## Mg2NiRh intermetallic in Fm-3m, cubic
r2SCAN meta-GGA results
absorption of a small sphere in water (400 to 700 nm): 25 μm²/μm³
absorption of a small sphere in water (700 to 1350 nm): 5.1 μm²/μm³

## Rb3TcN3 in P21/c
r2SCAN meta-GGA results
mean Bader basin volume (Rb): 26.4 Å³
mean Bader basin volume (Tc): 14.2 Å³
mean Bader basin volume (N): 19.6 Å³

## Au3AlBi2 intermetallic in Pm, monoclinic
r2SCAN meta-GGA results
interband ε2 (3 eV): 12
interband ε2 (5 eV): 4.7

## palladium vanadium oxide (PdVO4) in I4_1md, tetragonal
HSE06 hybrid DFT results
calculated band gap: 1.6 eV

## YAsOSe2 in P4/nmm, tetragonal
r2SCAN+rVV10 results
mean Bader charge (Y): 2.15 e
mean Bader charge (As): 0.61 e
mean Bader charge (O): -1.40 e
mean Bader charge (Se): -0.67 e

## C2H8Cl6CuNZr in P2_1/c, monoclinic
r2SCAN+rVV10 results
electron density of states mass: 13 m_e
effective density of conduction states at 300 K: 1.2e+21 per cm³
distance to the next conduction band: 0.00 eV
hole mass: 26 m_e
hole density of states mass: 18 m_e
effective density of valence states at 300 K: 1.9e+21 per cm³

## Nb4Rh5In intermetallic in P4/mmm, tetragonal
r2SCAN meta-GGA results
interband ε2 (3 eV): 18
interband ε2 (5 eV): 14

## EuCe2S2F4 in I4/mmm, tetragonal
r2SCAN meta-GGA results
electrons per atom (filled shells, Eu 4f): 6.8
band centre from the Fermi level (filled shells, Eu 4f): -0.36 eV
electrons per atom (filled shells, S 3p): 4.6
band centre from the Fermi level (filled shells, S 3p): -3.78 eV
electrons per atom (filled shells, F 2p): 5.5
band centre from the Fermi level (filled shells, F 2p): -7.42 eV

## Sr12Zn6Al in Im-3
r2SCAN meta-GGA results
quadrupole coupling size (Zn): 10.7 MHz
highest NQR line (Zn): 2.98 MHz
field gradient Vzz (Al): 0.00 ×10²¹ V/m²

## YMg15 intermetallic in P-6m2, hexagonal
r2SCAN meta-GGA results
absorption of a small sphere in water (400 to 700 nm): 9.3 μm²/μm³
absorption of a small sphere in water (700 to 1350 nm): 1.7 μm²/μm³

## AuAsOS in P2_1, monoclinic
r2SCAN meta-GGA results
electrons per atom (filled shells, Au 5d): 9.6
band centre from the valence band top (filled shells, Au 5d): -2.87 eV
electrons per atom (filled shells, As 4s): 1.5
band centre from the valence band top (filled shells, As 4s): -8.54 eV
electrons per atom (filled shells, As 4p): 1.9
band centre from the valence band top (filled shells, As 4p): -4.25 eV

## alpha-chromium oxyhydroxide in R3m, rhombohedral
r2SCAN+U+rVV10 results
gap slope with pressure: 5.0 meV/GPa
calculated gap slope with log volume: -0.64 eV
calculated least direct gap slope with log volume: -0.64 eV
log moment slope with log volume: 0.13
hydrostatic bulk modulus: 129 GPa
lab value: CrO(OH) (Pmn21): bulk modulus 191 GPa (300 K, synchrotron X-ray diffraction to 6.2 GPa)